Calculated properties

P-gold monobromide was studied in vdW-DF-C09, where its hole mass (harmonic mean over directions) equals 0.718 m_e.

Experimentally, CdGa2S4 (I-4) has a hole mass of 0.59 m_e (single crystal, 10 K, analysis of measured exciton spectra). CdGa2S4 (cadmium thiogallate) (Fd-3m) was studied in SCAN, where its hole mass (harmonic mean over directions) equals 0.692 m_e.

Within DFT-PBEsol, AlBiO3 (R3m) (at 5 GPa) is found to have a hole mass (harmonic mean over directions) of 1.387 m_e.

GaN2Y (P3m1) was studied in DFT-PBE (remark: doubtful), where its hole mass (harmonic mean over directions) equals 1.661 m_e.

Within DFT-PBE, AlLi3SrTe4 (P-43m) (-1% biaxial strain in the (001) plane) is found to have a hole mass (harmonic mean over directions) of 0.792 m_e, an energy relative to the unstrained cell of 1.108 meV/atom and a mean in-plane stress, positive in tension of -0.480 GPa.

Within DFT (LDA), GeO8SiSn2 (Cmmm) (at 4 GPa) is found to have a hole mass (harmonic mean over directions) of 1.372 m_e.

Within DFT-PBE, SiSe2 (I-42d) (remark: doubtful) is found to have a hole mass (harmonic mean over directions) of 1.046 m_e.

anatase-type SnO2 (I41/amd) (-4.5% biaxial strain in the (100) plane) was studied in DFT-PBEsol (remark: doubtful), where its hole mass (harmonic mean over directions) equals 2.290 m_e.

Within PBE+D3(BJ), InGa3Al2P6 (P-4m2) is found to have a hole mass (harmonic mean over directions) of 0.265 m_e.

GaGeO7ScSi (P1) (-1% biaxial strain in the (001) plane) was studied in r²SCAN+D3(BJ)-ATM (remark: doubtful), where its hole mass (harmonic mean over directions) equals 2.104 m_e.

Hf2KLaO6 (P4/mmm) was studied in DFT-r2SCAN (remark: doubtful), where its hole mass (harmonic mean over directions) equals 1.542 m_e.

vacancy-ordered double perovskite cesium hexachlorotellurate (+1% biaxial strain in the (001) plane) was studied in GLLB-SC (remark: doubtful), where its hole mass (harmonic mean over directions) equals 2.771 m_e.

Within TASK, MgZn2S3 (P3m1) is found to have a hole mass (harmonic mean over directions) of 0.554 m_e.

Within PBE+D3(BJ), calcite-type lutetium borate (+2% biaxial strain in the (0001) plane, other dimensions held) is found to have a hole mass (harmonic mean over directions) of 1.395 m_e, an energy relative to the unstrained cell of 11.23 meV/atom and a mean in-plane stress, positive in tension of 7.513 GPa.

Within DFT-PBE, GaN8ScY6 (C2/m) (-0.5% uniaxial strain along [001]) is found to have a hole mass (harmonic mean over directions) of 0.421 m_e, an energy relative to the unstrained cell of 0.273 meV/atom and a uniaxial stress, positive in tension of -1.166 GPa.

Within optB88-vdW, AgLi5O2S (P4/mmm) (remark: doubtful) is found to have a hole mass (harmonic mean over directions) of 1.211 m_e.

Within DFT-PBE, Al2AsSb (Pmn21) (-4.5% uniaxial strain along [010], other dimensions held) (remark: doubtful) is found to have a hole mass (harmonic mean over directions) of 0.316 m_e.

Within RPBE, C4Sn3Zr (P-43m) (+1.5% uniaxial strain along [001]) (remark: doubtful) is found to have a hole mass (harmonic mean over directions) of 0.716 m_e.

Within GFN1-xTB (tight binding), B4GaN5 (R3m) (+2% biaxial strain in the (10-10) plane, other dimensions held) is found to have a hole mass (harmonic mean over directions) of 2.863 m_e, an energy relative to the unstrained cell of 12.18 meV/atom and a mean in-plane stress, positive in tension of 13.25 GPa.

CN8Si5 (I-4) was studied in GFN1-xTB (tight binding), where its hole mass (harmonic mean over directions) equals 2.339 m_e.

In experiments on unstrained GaN (wurtzite, P63mc), the hole mass is 0.8 m_e. zinc-blende GaN (F-43m) (+3% biaxial strain in the (110) plane, other dimensions held) was studied in DFT-PBE, where its hole mass (harmonic mean over directions) equals 0.310 m_e.

zircon-type lutetium arsenate was studied in r²SCAN+rVV10, where its hole mass (harmonic mean over directions) equals 2.622 m_e.

Cd2SeTe (Pmn21) was studied in DFT-PBEsol, where its hole mass (harmonic mean over directions) equals 0.120 m_e.

Within DFT-PBE, CsRbI2 (P-3m1) is found to have a hole mass (harmonic mean over directions) of 1.333 m_e, a shear modulus (Hill average) of 5.84 GPa, a Young's modulus (Hill average) of 15.07 GPa, an elastic constant C11 of 19.17 GPa and an elastic constant C12 of 9.62 GPa.

AgBiO2 (R-3m) (+1.5% biaxial strain in the (0001) plane, other dimensions held) was studied in DFT-PBE, where its hole mass (harmonic mean over directions) equals 1.585 m_e.

Within DFT (LDA), Mo2SSe3 (Imm2) (+2% biaxial strain in the (010) plane, other dimensions held) is found to have a hole mass (harmonic mean over directions) of 0.749 m_e, an energy relative to the unstrained cell of 11.78 meV/atom and a mean in-plane stress, positive in tension of 4.725 GPa.

Within optB88-vdW, Ti2Pt2GeSi (R3m) (-1% biaxial strain in the (11-20) plane) is found to have a hole mass (harmonic mean over directions) of 0.768 m_e.

Experiment gives unstrained NiF2 (tetragonal, P42/mnm) an ordered moment of 2 μB (for Ni, 23 K). Within DFT-PBEsol, rutile nickel(II) fluoride (+1.6% biaxial strain in the (001) plane, other dimensions held) is found to have a hole mass (harmonic mean over directions) of 6.394 m_e, a largest spin moment on one atom of 1.573 μB, an energy relative to the unstrained cell of 4.367 meV/atom and a mean in-plane stress, positive in tension of 3.850 GPa.

AlGa6InN8 (Cm) was studied in LAK, where its hole mass (harmonic mean over directions) equals 0.671 m_e.

Within DFT-PBE, Cd3F8Mg (Immm) (on the lattice of MgMn3F8) is found to have a hole mass (harmonic mean over directions) of 2.098 m_e.

Within DFT-r2SCAN, paraelectric lithium tantalate (at 12 GPa) is found to have a hole mass (harmonic mean over directions) of 0.713 m_e.

Within DFT-PBE, GeO4Si (Imm2) (at 2.5 GPa) (remark: doubtful) is found to have a hole mass (harmonic mean over directions) of 1.932 m_e.